{"compound": "CoCl2", "space_group": "P-3m1", "experimental value": "CoCl2 (R-3m): volume 21.09 Å³/atom (diffraction)", "method": "rVV10", "volume [Å³/atom]": 20.7}
{"compound": "TiNbGe2Si2", "space_group": "C2", "method": "PET-OMat-S (machine-learned potential)", "bulk modulus K [GPa]": 139}
{"compound": "wurtzite AlP", "space_group": "P63mc", "experimental value": "AlP (cubic, F-43m): band gap 2.42 eV", "method": "HSE06@PBE", "computed band gap Eg [eV]": 2.68}
{"compound": "CoNi4Si10", "space_group": "I4/mmm", "system": "uniaxial [100] strain of -2%", "method": "GFN1-xTB (tight binding)", "volume [Å³/atom]": 14.7}
{"compound": "rhombohedral BiFeO3", "system": "7.5 GPa", "experimental value": "BiFeO3 (perovskite, R3c) at ambient pressure: ordered moment 3.7 μB (for Fe, neutron diffraction)", "method": "HSE06 hybrid DFT", "computed smallest valence-to-conduction band gap at the same k-point [eV]": 3.423, "maximum spin magnetic moment on a single atom [μ_B]": 3.880}
{"compound": "YAl3InN5", "space_group": "Imm2", "system": "using the YSc3InN5 cell parameters", "method": "r2SCAN meta-GGA", "computed smallest valence-to-conduction band gap at the same k-point [eV]": 0.930}
{"compound": "PdCu4Al4Sn", "space_group": "Cm", "system": "+1% biaxial strain in the (001) plane", "method": "GGA-PBEsol", "volume [Å³/atom]": 15.0}
{"compound": "CuNi3", "space_group": "Pm-3m", "method": "DFT-LDA", "remark": "without LO-TO splitting", "highest-frequency Γ mode without LO–TO splitting [cm^-1]": 307}
{"compound": "PTaO4", "space_group": "Cmmm", "method": "MACE-MPA-0 (machine-learned potential)", "remark": "without LO-TO splitting", "highest-frequency Γ mode without LO–TO splitting [cm^-1]": 595}
{"compound": "ordered In0.25Ga0.75As0.75Sb0.25", "space_group": "Amm2", "method": "GGA-PBEsol", "frequency of the lowest Γ-point optical mode (negative values denote imaginary frequencies) [cm^-1]": 43.46}
{"compound": "ScAl3O6", "space_group": "R3", "method": "MACE-MPA-0+D3(BJ) (machine-learned potential)", "bulk modulus K [GPa]": 212}
{"compound": "Pt3PdGeSi3", "space_group": "Pm", "system": "+1.6% (001) biaxial strain", "method": "r2SCAN meta-GGA", "volume [Å³/atom]": 15.6}
{"compound": "LuReNiAl", "space_group": "F-43m", "system": "+1.2% (001) biaxial strain", "method": "PET-MAD-S 1.6 (machine-learned potential)", "strain energy per atom [meV/atom]": 2.708, "direction-averaged in-plane stress σip (positive for tension) [GPa]": 2.283}
{"compound": "Ni2MgSn", "space_group": "Fm-3m", "method": "GGA-PBE", "E_f [eV per atom]": -0.28}
{"compound": "SnSi2", "space_group": "I4/mmm", "method": "GFN1-xTB (tight binding)", "E − E(P-3m1) [meV/atom]": 89.55}
{"compound": "Mn3O4", "space_group": "Fd-3m", "system": "8 GPa", "experimental value": "Mn3O4 (I41/amd): ordered moment 4.2 μB (give or take 0.1, for Mn²⁺ on the tetrahedral site, the largest, at 10 K, by neutron diffraction, on a powder of the natural mineral)", "method": "GGA-PBE", "maximum spin magnetic moment on a single atom [μ_B]": 4.034}